Simulation summary

According to r2SCAN meta-GGA, rhombohedral TlHF2 (R-3m) has a mean atomic volume of 19.3 Å3/atom. According to PBEsol+SOC, hexagonal Na2Hg2GeSn (P-6m2) has a mean atomic volume of 22.9 Å3/atom. According to DFT (PBEsol), Cu8Ge (I4/mmm) (-1% biaxial strain in the (001) plane) has a mean atomic volume of 11.8 Å3/atom. At the PET-MAD-S 1.6+D3(BJ) (machine-learned potential) level, orthorhombic MgAg2SnTe4 (Fmm2) shows a mean atomic volume of 33.0 Å3/atom. At the PET-OMAD-S (machine-learned potential) level, LuNi3Si2 (P6/mmm) (+1% biaxial strain in the (0001) plane) shows a mean atomic volume of 13.4 Å3/atom. According to DFT (PBEsol), tetragonal Sr2ZrTiO6 (P4mm) has a mean atomic volume of 13.1 Å3/atom. At the rVV10 level, triclinic C10H8ClP3 (P-1) shows a mean atomic volume of 12.9 Å3/atom. According to r²SCAN+rVV10, ZnWS4 (C2/c) has a mean atomic volume of 21.7 Å3/atom. According to PET-OMat-S (machine-learned potential), cubic Pb3P4 (P-43m) has a mean atomic volume of 28.2 Å3/atom. Experimentally, unstrained Cu4O3 (I41/amd) has a volume of 12.09 Å³/atom (diffraction). At the MACE-MPA-0 (machine-learned potential) level, paramelaconite (Cu4O3) (-1.5% uniaxial strain parallel to [100]) shows a mean atomic volume of 12.3 Å3/atom. At the revTPSS level, Fe2TlSe2 (I4/mmm) shows a mean atomic volume of 19.9 Å3/atom. At the rev-vdW-DF2 level, H2MgF4 (C2/m) shows a mean atomic volume of 9.2 Å3/atom. At the vdW-DF2 level, tetragonal BaMn2Ge2 (I4/mmm) (AFM, alternating (100) planes) shows a mean atomic volume of 24.1 Å3/atom. In experiments on MgS (Fm-3m), the volume is 17.61 Å³/atom (diffraction). At the PET-OMAD-S (machine-learned potential) level, NiAs-type MgS (P63/mmc) shows a mean atomic volume of 17.5 Å3/atom. According to SG4, hexagonal Sc2InSe (P6_3/mmc) has a mean atomic volume of 21.8 Å3/atom. At the DFT-LDA level, trigonal KAg2TlSe2 (P-3m1) shows a mean atomic volume of 24.3 Å3/atom. At the PET-OMat-S (machine-learned potential) level, tetragonal CaRhCoP2 (I-4m2) (under 16 GPa) shows a mean atomic volume of 13.6 Å3/atom. At the r2SCAN meta-GGA level, tetragonal Hf4FeZn3 (P4/mmm) (spin-restricted) shows a mean atomic volume of 17.0 Å3/atom. At the r2SCAN meta-GGA level, tetragonal HfTe (I4_1md) shows a mean atomic volume of 23.4 Å3/atom. At the PET-OMat-S+D3(BJ) (machine-learned potential) level, orthorhombic C2Cl3N (Cmc2_1) (under 3 GPa) shows a mean atomic volume of 17.3 Å3/atom. At the r2SCAN meta-GGA level, tetragonal Ti3Ni5Al2 (P4/mmm) shows a mean atomic volume of 12.8 Å3/atom. According to DFT-LDA, cubic Cr3Pd (Pm-3n) has a mean atomic volume of 11.8 Å3/atom. According to PBEsol+D4, monoclinic CsHS (P2_1/m) has a mean atomic volume of 28.5 Å3/atom. At the DFT (PBEsol) level, tetragonal Rh8Au (I4/mmm) (biaxially strained by -2% in the (001) plane) shows a mean atomic volume of 13.7 Å3/atom. According to mBEEF, hexagonal MgZrTe2 (P6_3/mmc) has a mean atomic volume of 24.9 Å3/atom. At the HSE03 level, tetragonal PdPtSi2 (P4mm) (-0.5% uniaxial strain parallel to [100]) shows a mean atomic volume of 14.2 Å3/atom. At the PET-MAD-S 1.6 (machine-learned potential) level, hexagonal ordered InSb0.5As0.5 (P-6m2) (under 2 GPa) shows a mean atomic volume of 24.9 Å3/atom. According to DFT (PBEsol), tetragonal CoAuSn (I4/mmm) (under 3 GPa) has a mean atomic volume of 16.4 Å3/atom. According to DFT (PBEsol), tetragonal GaSb (P4_2/mnm) has a mean atomic volume of 30.1 Å3/atom. At the DFT (PBEsol) level, tetragonal NaAuC2 (P4/mmm) (biaxially strained by -1% in the (001) plane) shows a mean atomic volume of 17.6 Å3/atom. As measured, Ca3SiO (Pnma) at ambient pressure has a volume of 20.98 Å³/atom (diffraction). According to PET-OMat-S (machine-learned potential), orthorhombic inverse perovskite Ca3SiO (Pnma) (under 1.5 GPa) has a mean atomic volume of 20.6 Å3/atom. According to EAM (force field), cubic CuAg7 (Fm-3m) has a mean atomic volume of 16.5 Å3/atom.